Calculated properties

With LDA, we obtain for TiNiSi4 (space group P4/mmm) a density of states within about 0.2 eV of the Fermi level of 0.369 states/eV per atom.
With r²SCAN, we obtain for Sn3Ge2C (space group I-4m2, tetragonal) (-2% uniaxial strain along [001]) a lattice constant a of 4.095 Å, a lattice constant c of 17.08 Å, a density of 5.951 g/cm³, a mean distance to the nearest neighbour of 2.458 Å, a shortest distance from Sn to its first shell of neighbours of 2.333 Å and a longest distance from Sn to its first shell of neighbours of 2.586 Å.
With r²SCAN, we obtain for the potassium sodium tin fluoride KNaSnF6 (space group P312, trigonal) a static dielectric constant of 4.
With HSE, we obtain for δ-SnAu a density of states within about 0.2 eV of the Fermi level of 0.320 states/eV per atom and a mean Fermi velocity of 11.53 10⁵ m/s.
With PET-OMAD-S+D3(BJ) (machine-learned potential), we obtain for the lithium scandium iodide LiScI4 (space group P2/m, monoclinic) a bulk modulus of 21 GPa.
With HSE, we obtain for the magnesium cadmium zinc selenide MgCd2Zn2Se5 (space group I-4m2, tetragonal) (on the lattice of MgHg2Zn2Se5) a calculated band gap of 2.0 eV.
Calculations on CaRuO3 (space group Cmcm) with r²SCAN yield a density of 5.645 g/cm³, a mean distance to the nearest neighbour of 2.058 Å, a lattice constant a of 3.153 Å, a lattice constant b of 9.701 Å, a lattice constant c of 7.277 Å and a mean distance from the Ru site to its 6 nearest neighbours of 1.999 Å. Measurements on it find a = 3.114, b = 9.826, c = 7.297 Å (300 K, powder X-ray diffraction, on the paper's own axes).
Calculations on GaLiSeS (space group I212121, orthorhombic) with TASK yield a hole mass (harmonic mean over directions) of 0.658 m_e.